[LDA] AuGaNSr2 [P4/mmm]: volume = 21.1 Å³/atom
[BEEF-vdW] AlAuZr [P6_3/mmc], -3% [11-20] uniaxial strain: volume = 18.7 Å³/atom
[HSE06] Ru2Cu2Co [Immm] (remark: doubtful: it relaxed to a cell whose proportions differ from the given one's by over 8%): volume = 13.1 Å³/atom
[r2SCAN] Al4CoCuTi4 [Amm2]: volume = 14.7 Å³/atom
[SG4] Sc2AuIn [P4/mmm]: volume = 20.4 Å³/atom
[MACE-MPA-0+D3(BJ) (machine-learned potential)] Sc2Se2Te [Immm], P = 1 GPa: volume = 24.8 Å³/atom
[r2SCAN+D3(BJ)] β-AuSe [C2/m], +1.5% uniaxial strain along [001]: volume = 23.5 Å³/atom; vs experimental value: unstrained AuSe (C2/m): volume = 23.02 Å³/atom (diffraction)
[PBEsol] AuLaSn [P6_3mc]: volume = 25.2 Å³/atom
[GAM] CGe3Sn6 [R3m]: volume = 30.4 Å³/atom
[SevenNet-0 (machine-learned potential)] Hf4MoNb [Cmmm] (remark: doubtful: it relaxed to a cell whose proportions differ from the given one's by over 8%): volume = 20.0 Å³/atom
[HSE06] O4TeZn [P2/c]: volume = 11.2 Å³/atom
[HSE06] CaAgI2Br [C2]: volume = 34.6 Å³/atom
[PBEsol] AgZrPO5 [C2/c]: volume = 13.4 Å³/atom
[LDA] NbPt [Pmma]: volume = 15.6 Å³/atom
[MACE-MPA-0 (machine-learned potential)] Mg2Zn3S5 [R3m]: volume = 21.4 Å³/atom
[SevenNet-0 (machine-learned potential)] IrPt10Rh [I4/mmm], P = 4.5 GPa: volume = 15.2 Å³/atom